r2SCAN+SOC gives the (11-20) surface of MgSc4AgZn2 (R-3m) (11.9 Å film) (remark: doubtful: it includes the strain energy of another functional's geometry) a surface energy of 1.3 J/m².
LDA predicts that platinum replacing nickel (PtNi) in NiZrGeAs (P4/nmm, no. 129) (on 1 of 8 sublattice sites) (remark: doubtful: it includes the strain energy of another functional's geometry) has a substitution energy of 0.6 eV.
DD-PBE0 gives titanium replacing vanadium (Ti_V) in HfVF₆ (Fm3̄m, no. 225) (on 1 of 4 sublattice sites) (remark: doubtful: the run may have ended in a false, metastable or unconverged electronic or spin state) a computed widest gap near the Fermi level of 4.129 eV, a computed gap between filled and empty levels of 4.129 eV and a net spin moment of the cell of 7 μB.
BEEF-vdW predicts that YGaCl₄ (C2/m, no. 12) has a volume of 32 Å³ per atom.
LDA gives cadmium replacing zinc (CdZn) (site 1 of 2) in ordered Mg₀.₂₅Zn₀.₇₅Te (Amm2, no. 38) (dopant: Cd, 5.56%) a computed widest gap near the Fermi level of 1.065 eV and a computed gap between filled and empty levels of 1.065 eV. As measured, undoped Mg0.25Zn0.75Te (alloy, F-43m) has a band gap of 2.4 eV (UV-vis-NIR transmittance).
PBEsol predicts that phosphorus replacing tellurium (PTe) in AgHg₂GaTe₄ (I4̄2m, no. 121) (on 1 of 16 sublattice sites) has a computed gap between filled and empty levels of 0.000 eV.
optB88-vdW predicts that Sr₂Pt₂Al₃ (100) (C2/m, no. 12) (14.6 Å thick) has a work function of 3.2 eV.
PBEsol gives Fe5B2Ga (I4/mcm) a computed band gap of 0.0 eV.
HSE06 predicts that ZrPd₂O₆ (112̄0) (P3̄1m, no. 162) (7.6 Å thick) has a computed smallest direct gap of 1.634 eV.
PBEsol predicts that a neutral indium vacancy defect (VIn) in InAl₂NP₂ (Imm2, no. 44) (supercell size: 30 atoms) has a computed widest gap near the Fermi level of 0.991 eV and a computed gap between filled and empty levels of 0.000 eV.
r²SCAN predicts that Hf3Cu2Al7 (C2/m) has a density of states within about 0.4 eV of the Fermi level of 0.331 states/eV per atom.
r²SCAN predicts that a neutral tantalum vacancy defect (VTa) (14-fold site) in Zr₂Ta₃Si₄ (P2₁/c, no. 14) (supercell size: 36 atoms) has a mean outward shift of the defect site's first shell of neighbours of -0.014 Å and a largest shift of a host atom of 0.105 Å.
PBEsol predicts that aluminum replacing germanium (AlGe) (10-fold site) in ScFe₆Ge₄ (R3̄m, no. 166) (on 1 of 16 sublattice sites) (remark: not the ground state) has a substitution energy of 0.0 eV.
r2SCAN+D4 predicts that a neutral H interstitial in In6N5As (Cm) (36-atom cell, from the pure elements) has a formation energy of 0.3 eV.
HSEsol predicts that titanium replacing scandium (TiSc) in a sheet of ScOBr (on 1 of 8 sublattice sites) has an electron affinity of 3.8 eV.
PBEsol gives a neutral Cu vacancy (6-fold site) in Y2Ni2Cu3 (C2/m) (28-atom cell) a mean outward shift of the defect site's first shell of neighbours of -0.009 Å and a largest shift of a host atom of 0.128 Å.
HSE06 predicts that In₃Sn (Pm3̄m, no. 221) (remark: doubtful: it includes the strain energy of another functional's geometry) has a formation energy of 0.0 eV per atom.
rVV10 gives Zr₄I₄BrCl₃ (P1, no. 1) (remark: doubtful) a mean electron effective mass of 0.83 electron masses.
HSE06 predicts that CaLa₂Cu₃ (110) (P4/mmm, no. 123) (10.0 Å thick) has a work function of 2.8 eV.
MVS predicts that a nanosheet of CdClI (P2₁/m, no. 11) (1-layer) has an ionization potential of 7.1 eV.
r²SCAN gives AgZnPO4 (I-4) (remark: doubtful) a hole mass (harmonic mean over directions) of 4.244 m_e.
LDA predicts that a neutral nickel-on-hafnium antisite (NiHf) in Hf₃Rh₃Ni₂B (P6̄2m, no. 189) (supercell size: 27 atoms) has a density of states within about 0.4 eV of the Fermi level of 0.517 states/eV per atom.
r²SCAN predicts that Mn₂Ga₂Ge (P3̄m1, no. 164) has a lattice constant a of 4.160 Å and a lattice constant c of 5.091 Å.
LDA gives a neutral indium-on-arsenic antisite (InAs) in In₂GaAsSb₂ (P4̄m2, no. 115) (24-atom supercell, elemental reference states) (remark: doubtful: it includes the strain energy of another functional's geometry) a formation energy of 1.4 eV.